First-principles data

r²SCAN gives Ti6Co3Al7 (Pmm2) a magnetic moment per atom of 0.42 μB/atom.
HSE06@PBE predicts that an isolated sheet of Ge2 S1 Se1 has a calculated energy gap of 1.77 eV.
SevenNet-0 (machine-learned potential) predicts that SrCd2Sb2 (P-3m1) has a cell volume per atom of 31.5 Å3/atom. As measured, SrCd2Sb2 (P-3m1) has a volume of 30.04 Å³/atom (diffraction).
r²SCAN predicts that O4 Ti1 W1 (I-4m2) has an average DOS within approximately ±0.2 eV of the Fermi level of 0.306 states/eV per atom.
DFT-LDA gives Ba1 Sb2 (P2_1/m) (remark: doubtful: it includes the strain energy of another functional's geometry) an enthalpy of formation of -0.75 eV/atom.
HSE06@PBE gives an isolated sheet of Bi1 S3 Sb1 a calculated energy gap of 1.40 eV.
GGA-PBE predicts that body-centered cubic nickel has an average DOS within approximately ±0.2 eV of the Fermi level of 1.706 states/eV per atom, an average electron speed at the Fermi level of 2.547 10⁵ m/s, a spin polarization near EF of -75.03 % and a maximum local spin moment of 0.622 μ_B. Measurements on Ni (Fm-3m) find an ordered moment of 0.6 μB (for Ni, reduced to saturation at 0 K).
r²SCAN+rVV10 predicts that C9 Si7 (Pmm2) (at 1.5 GPa) has a maximum first-shell bond length around carbon of 1.713 Å and a ΔV/V of -3.587 %.
GGA-PBEsol predicts that Au1 Ga1 Se1 Te1 (R3m) (+0.5% biaxial strain in the (0001) plane) has a length of lattice vector a of 4.316 Å, a unit-cell parameter c of 20.31 Å, a theoretical density of 7.193 g/cm3, a nearest-neighbor distance averaged over all atoms of 2.503 Å, a minimum distance from Te to its nearest neighbors of 2.731 Å and an out-of-plane strain normal to (0001) of -0.380 %.
GFN1-xTB (tight binding) gives S1 Se1 W1 (P-3m1) (+3% biaxial strain in the (0001) plane) a calculated minimum direct energy gap of 1.635 eV. Measurements on S1 Se1 W1 (alloy, P63/mmc) find an optical gap of 1.77 eV (1 layer, micro-photoluminescence peak).
HSE06@PBE gives smithsonite (zinc carbonate) (R-3c) (-2.4% uniaxial strain along [0001]) a calculated energy gap of 5.93 eV.
GGA-PBE predicts that V3Ga (P63/mmc) has an average DOS within approximately ±0.2 eV of the Fermi level of 1.426 states/eV per atom, a spin polarization near EF of -3.08 % and a maximum local spin moment of 0.343 μ_B.
DFT-LDA predicts that CaGaGeH (P3m1) (remark: doubtful: the gap is so narrow that the bands may be inverted) has a conduction-band effective mass of 0.23 m_0.
r²SCAN gives In1 N2 Sc1 (P4/mmm) (+0.5% uniaxial strain along [110]) a cell volume per atom of 12.1 Å3/atom.
GGA-PBE gives lanthanum hexaboride (Pm-3m) an average DOS within approximately ±0.2 eV of the Fermi level of 0.135 states/eV per atom.
MACE-MPA-0 (machine-learned potential) predicts that CuMnSb (I-4m2) (+2.25% biaxial strain in the (110) plane) has a ΔE vs. the undeformed cell of 5.176 meV per atom and a mean in-plane stress σ∥ (positive = tensile) of 1.915 GPa.